First-principles data

Within MS2, an ultrathin sheet of HfSnS4 is found to have an electronic DOS in a window of about ±0.4 eV centered on the Fermi energy of 0.027 states/eV per atom. Mg3Au (space group P6_3/mmc) was studied in EAM (force field), where its cell volume per atom equals 22.7 Å³/atom. Experiment gives it a volume of 19.72 Å³/atom (diffraction). Within WC, the (11-20) surface of Ga2NP (space group P3m1) (3.5 Å film) is found to have a calculated smallest direct gap of 2.307 eV. Within PBEsol, the (0001) surface of hcp Co (space group P63/mmc) (11.9 Å film) is found to have an electronic DOS in a window of about ±0.2 eV centered on the Fermi energy of 0.856 states/eV per atom, a near-E_F spin polarization of -63.72 % and a largest local magnetic moment (spin contribution) of 1.692 Bohr magnetons.